First-principles data

With r2SCAN+rVV10, we obtain for SnGeBi$_2$Te$_5$ [No. 160] (under uniaxial strain of +2.4% in the [1$\bar{1}$00] direction) a theoretical direct band gap of 0.312 eV.
With HSE06 hybrid DFT, we obtain for GeBi$_4$Te$_7$ [No. 164] (-3% biaxial strain parallel to (0001)) a theoretical direct band gap of 1.172 eV. Experiment gives unstrained GeBi4Te7 (layered, alternating Bi2Te3 quintuple and GeBi2Te4 septuple layers, PbBi4Te7 type, P-3m1) a band gap of 0.17 eV (single crystal, 23 K, ARPES).
With HSE06+D3(BJ), we obtain for LiBiOSe [No. 129] a theoretical direct band gap of 2.182 eV and a directional harmonic mean hole mass ⟨1/m$_h$*⟩⁻¹ of 0.688 m_0.
With DD-RSH-CAM+SOC, we obtain for SrPbCl$_4$ [No. 123] a theoretical direct band gap of 5.859 eV.
Calculations on MgZnO$_2$ [No. 115] (-3% biaxial strain parallel to (001)) with HSE06 hybrid DFT yield a theoretical direct band gap of 3.405 eV. Experiment gives MgZnO2 (alloy, P63mc) a band gap of 4.5 eV (film).
Calculations on Ba3Ti2SnO9 [P-3m1] with HISS+SOC yield a theoretical direct band gap of 4.846 eV.
With HSE06+D3(BJ), we obtain for Hf$_2$SnSSe$_5$ [No. 8] (uniaxial strain ∥ [010]: +3%, transverse dimensions constant) a theoretical direct band gap of 0.832 eV, an E$_{strained}$ − E$_{unstrained}$ of 7.848 meV atom⁻¹ and a uniaxial stress σ (positive in tension) of 3.397 GPa.
Calculations on scheelite-type lead molybdenum oxide with r2SCAN meta-GGA yield a theoretical direct band gap of 3.135 eV.